Calculated properties

Task: estimate the PBE result for the gallium aluminum phosphide GaAl$_{2}$P$_{3}$ (space group P3m1) (lattice parameters set to GaAl$_{2}$As$_{3}$ values) (remark: without LO-TO splitting).
Answer: ω$_{max}$(Γ) 377 cm-1

Task: estimate the PBE result for CdHgSe2 (space group P3m1) (-1.5% uniaxial strain along [1-100]) (remark: without LO-TO splitting).
Answer: ω$_{max}$(Γ) 169 cm-1

Q: What does PBEsol give for the potassium silver sulfide K$_{5}$AgS$_{3}$ (space group P$\bar{6}$2m) (remark: without LO-TO splitting)?
A: The ω$_{max}$(Γ) is 259 cm-1.

In the lab, GeO4Zr (I41/a) shows a highest zone-centre phonon of 802 cm⁻¹ (powder, Raman spectroscopy).
Q: What does r2SCAN give for GeO$_{4}$Zr (space group Cmmm) (remark: without LO-TO splitting)?
A: The ω$_{max}$(Γ) is 816 cm-1.

Q: What does PET-OMat-S (machine-learned potential) give for the zirconium titanium silicide ZrTiSi$_{2}$ (space group Pmmm) (remark: without LO-TO splitting)?
A: The ω$_{max}$(Γ) is 372 cm-1.

Task: estimate the PBEsol result for GeO$_{4}$Si (space group Cmmm) (+1% (001) biaxial strain) (remark: without LO-TO splitting).
Answer: ω$_{max}$(Γ) 859 cm-1

As measured, unstrained BaO3Ti (tetragonal perovskite, P4mm) has a highest zone-centre phonon of 520 cm⁻¹ (powder, 300 K, Raman spectroscopy).
Task: estimate the PET-OMAD-S (machine-learned potential) result for cubic perovskite BaO$_{3}$Ti (under +0.75% shear between [110] and [001]) (remark: without LO-TO splitting).
Answer: ω$_{max}$(Γ) 457 cm-1

Q: What does SevenNet-0 (machine-learned potential) give for the calcium magnesium iron hydride CaMgFeH$_{6}$ (space group F$\bar{4}$3m) (-0.75% (110) biaxial strain) (remark: without LO-TO splitting)?
A: The ω$_{max}$(Γ) is 2013 cm-1.

Q: What does PBEsol give for hexagonal GaInO$_{3}$ (remark: without LO-TO splitting)?
A: The ω$_{max}$(Γ) is 648 cm-1.

Q: What does rev-vdW-DF2 give for PbSSeZn (space group P3m1) (uniaxial strain ε = +1.5% along [0001]) (remark: without LO-TO splitting)?
A: The ω$_{max}$(Γ) is 258 cm-1.

Q: What does MACE-MPA-0 (machine-learned potential) give for the indium gallium phosphide In$_{2}$GaP$_{3}$ (space group Imm2) (under +6.75% shear between [010] and [001]) (remark: without LO-TO splitting)?
A: The ω$_{max}$(Γ) is 338 cm-1.

As measured, unstrained NbC (Fm-3m) has a zone-centre TO phonon of 17 THz (zone-centre optical mode, TO and LO not distinguished).
Task: estimate the LDA result for the niobium carbide NbC (space group Fm$\bar{3}$m) (lattice parameters set to HfC values) (remark: without LO-TO splitting).
Answer: ω$_{max}$(Γ) 433 cm-1

Task: estimate the rSCAN result for B2 AlPd (space group Pm$\bar{3}$m) (under 5 GPa) (remark: without LO-TO splitting).
Answer: ω$_{max}$(Γ) 247 cm-1

Task: estimate the PBEsol result for CsPbBr2I (space group P4/mmm) (+1.6% biaxial strain in the (100) plane, other dimensions held) (remark: without LO-TO splitting).
Answer: ω$_{max}$(Γ) 83 cm-1

Q: What does PET-OMat-S (machine-learned potential) give for the Fe-Mn-Ni compound Fe$_{2}$Mn$_{3}$Ni$_{3}$ (space group Pmmm) (remark: without LO-TO splitting)?
A: The ω$_{max}$(Γ) is 268 cm-1.

Q: What does GFN1-xTB (tight binding) give for SiSn (space group Pmma) (+1.5% (001) biaxial strain) (remark: without LO-TO splitting)?
A: The ω$_{max}$(Γ) is 448 cm-1.

Q: What does PET-OMAD-S (machine-learned potential) give for CdMg$_{3}$S$_{3}$Te (space group P3m1) (remark: without LO-TO splitting)?
A: The ω$_{max}$(Γ) is 362 cm-1.

In experiments on Si0.5Ge0.5 (diamond-type random alloy, Fd-3m), the highest zone-centre phonon is 490 cm⁻¹ (film, 300 K, Raman scattering).
Task: estimate the r2SCAN result for GeSi (space group Ama2) (uniaxial strain ε = +0.8% along [100]) (remark: without LO-TO splitting).
Answer: ω$_{max}$(Γ) 474 cm-1

Task: estimate the SevenNet-l3i5 (machine-learned potential) result for the strontium calcium tin oxide SrCaSn$_{2}$O$_{6}$ (space group I$\bar{4}$2m) (remark: without LO-TO splitting).
Answer: ω$_{max}$(Γ) 717 cm-1

Q: What does PET-OMat-S (machine-learned potential) give for PbGeSi14 (space group P-4m2) (remark: without LO-TO splitting)?
A: The ω$_{max}$(Γ) is 481 cm-1.

Task: estimate the PBEsol result for the Ir-Pd compound Ir$_{2}$Pd (space group I4/mmm) (+1.6% (001) biaxial strain, out-of-plane dimension fixed) (remark: without LO-TO splitting).
Answer: ω$_{max}$(Γ) 186 cm-1

Task: estimate the MACE-MPA-0 (machine-learned potential) result for the vanadium molybdenum nitride VMoN$_{2}$ (space group R$\bar{3}$m) (remark: without LO-TO splitting).
Answer: ω$_{max}$(Γ) 460 cm-1

Task: estimate the PET-MAD-S 1.6 (machine-learned potential) result for Rb4PtPdC4 (space group P-3m1) (+1.5% biaxial strain in the (0001) plane) (remark: without LO-TO splitting).
Answer: ω$_{max}$(Γ) 1810 cm-1

In experiments on unstrained MoP (P-6m2), the highest zone-centre phonon is 409 cm⁻¹ (single crystal, Raman at room temperature).
Task: estimate the PBE result for MoP (space group P-6m2) (-1.6% biaxial strain in the (0001) plane) (remark: without LO-TO splitting).
Answer: ω$_{max}$(Γ) 408 cm-1